Calculated properties

rubidium tetrachloropalladate(II) (Rb<sub>2</sub>PdCl<sub>4</sub>) (No. 123); MACE-MPA-0 (machine-learned potential); volume 35 Å³/atom
matlockite-type BaFCl (No. 129); PET-MAD-S 1.6 (machine-learned potential); volume 23 Å³/atom [experiment: volume 23.25 Å³/atom (diffraction)]